DFT results

SiTe2 in #205; TPSS (remark: doubtful: it includes the strain energy of another functional's geometry); E_f: 0.20 eV atom⁻¹
CaGeF6 in #163; BEEF-vdW (remark: doubtful: it includes the strain energy of another functional's geometry); E_f: -3.13 eV atom⁻¹
NaBiS2 in #141, ε_[110] = +0.5%, uniaxial; HSE06@PBE; calculated band gap: 1.19 eV; vs experimental value: NaBiS2 (alloy, Fm-3m): band gap = 1.4 eV (nanostructure, optical absorption)
PbMn2Cl6 in #162, ε_[0001] = +1%, uniaxial; PET-OMat-S (machine-learned potential); strain energy: 0.208 meV atom⁻¹; uniaxial normal stress (compression negative): 0.254 GPa
Cs4HClBr2 in #10; r2SCAN-L; E_f: -1.61 eV atom⁻¹
Fe4Rh5Zn in #123; PBEsol+DMFT; calculated band gap: 0.00 eV
ordered Zr0.25Ti0.75S2 in #12; HSE06+D3; density: 3.248 g/cm³; average nearest-neighbor distance: 2.428 Å
TaRuCo2 in #139, -0.8% equibiaxial strain in (001); r2SCAN; near-Fermi-level density of states (DOS, window half-width ≈ 0.2 eV): 0.706 states/eV per atom; average vF: 3.370 10⁵ m/s; strain energy: 2.617 meV atom⁻¹; average of the two in-plane principal stresses (tension taken as positive): -4.029 GPa
Gd4BiSbS4 in #123; HSE06; magnetization M: 2.81 Bohr magnetons per atom
CoPt2Ni9 in #164, -1% equibiaxial strain in (0001); PBEsol; near-Fermi-level density of states (DOS, window half-width ≈ 0.4 eV): 1.422 states/eV per atom; spin polarisation near the Fermi level: -57.43 %; largest local magnetic moment (spin contribution): 1.869 μ_B; strain energy: 3.511 meV atom⁻¹; average of the two in-plane principal stresses (tension taken as positive): -5.105 GPa
Nb2Mo3 in #12; LDA; near-Fermi-level density of states (DOS, window half-width ≈ 0.2 eV): 0.584 states/eV per atom
TiIrCoPt in #216; PBEsol (remark: without LO-TO splitting); top zone-centre optical mode: 185 cm-1